Computed values

compound	symmetry	system	experiment	method	remark	result
W3MoO12	Pmm2	-	-	PBEsol	-	length of lattice vector a 5.320 angstrom; unit cell dimension b 10.64 angstrom; unit cell dimension c 3.937 angstrom; mass per unit volume 6.253 g/cc; average nearest-neighbour interatomic distance 1.827 angstrom; d_min(Mo–first shell) 1.719 angstrom
Li4Ag2ZnGe	R3m	-	-	PBEsol	-	calculated band-gap energy 0.00 eV
NdS	Fm-3m, cubic	(001) plane strained biaxially by -2%	-	PBEsol	-	total magnetic moment per atom 1.81 Bohr magnetons per atom
FeRhPtAl	Pmmm	at 3 GPa	-	PET-OMat-S (machine-learned potential)	-	average volume per atom 13.8 Å³ per atom
FeGeSi	Cmmm, orthorhombic	-	-	optB86b-vdW	-	total magnetic moment per atom 0.32 Bohr magnetons per atom
Ni6TaHf	P-6m2, hexagonal	(11-20) plane strained biaxially by +1%	-	PBEsol	-	average volume per atom 12.3 Å³ per atom
B2AsSb	R3m	-	-	PBE+D3(BJ)	-	enthalpy of formation 0.23 eV/atom
AlBP2	R3m, rhombohedral	-	-	r²SCAN	-	average volume per atom 16.0 Å³ per atom
ordered W0.5Mo0.5O3	C2/m, monoclinic	-	-	PBE	-	mass per unit volume 5.646 g/cc; average nearest-neighbour interatomic distance 1.910 angstrom; length of lattice vector a 9.308 angstrom; unit cell dimension b 5.413 angstrom; unit cell dimension c 5.373 angstrom; β angle of the conventional unit cell 125.3 deg
In4PBi3	Amm2	-	-	LDA	-	unit cell dimension c 8.840 angstrom; mass per unit volume 8.825 g/cc; average nearest-neighbour interatomic distance 2.865 angstrom; d_min(P–first shell) 2.675 angstrom
body-centered cubic V	-	-	volume 13.73 Å³/atom (diffraction)	PBE	-	average volume per atom 13.5 Å³ per atom
CuCd	Amm2, orthorhombic	-	-	PBE	-	average volume per atom 18.0 Å³ per atom
ZnHgMg2O4	Amm2, orthorhombic	-	-	PBE	-	mass per unit volume 5.511 g/cc; average nearest-neighbour interatomic distance 2.014 angstrom; length of lattice vector a 3.351 angstrom; unit cell dimension b 7.969 angstrom; unit cell dimension c 8.542 angstrom; average distance from the Hg site to its 4 nearest neighbors 2.265 angstrom
B20 RuGe	P213	-	band gap 0.15 eV (B20 cubic, ceramic, electrical resistivity)	SCAN	-	calculated Eg^dir 0.320 eV
CaH2GeO4	I-42d	-	-	PBEsol	-	calculated Eg^dir 4.302 eV
NiPd5Te6	P-3m1, trigonal	-2.25% strain applied along the [0001] axis	-	PBE	-	length of lattice vector a 4.214 angstrom; unit cell dimension c 16.61 angstrom; mass per unit volume 8.816 g/cc; average nearest-neighbour interatomic distance 2.758 angstrom; d_min(Ni–first shell) 2.659 angstrom; largest Ni–ligand distance in the first coordination shell 2.728 angstrom
B2S2Te	I41md, tetragonal	P = 4.5 GPa	-	PBE	doubtful	electron effective mass m* 1.09 m0
wurtzite-derived MgGeN2	-	(001) plane strained biaxially by +2%	MgGeN2 (Pna21): band gap 4.28 eV (film, optical transmittance)	PBEsol	-	calculated band-gap energy 2.43 eV
SnPbZr2O6	Pmm2	-	-	r²SCAN	-	calculated band-gap energy 1.89 eV
Hg3ZnTe4	Cmmm	-	-	PBEsol	-	average volume per atom 26.1 Å³ per atom
phenacite-type Ge3N4	-	-	-	PET-OMAD-S+D3(BJ) (machine-learned potential)	-	average volume per atom 12.2 Å³ per atom
WZ GaAs	-	-	GaAs (cubic, F-43m): bulk modulus 75 GPa	PBE	-	B0 62 GPa
NiTiSi2	P4/mmm, tetragonal	(001) plane strained biaxially by +3%	-	PBE	-	average volume per atom 13.3 Å³ per atom
MoTiN2	P-6m2, hexagonal	-	-	PBEsol	-	density of states N(E) averaged over approximately EF ± 0.2 eV 0.599 states/eV per atom; average Fermi velocity 2.557 10⁵ m/s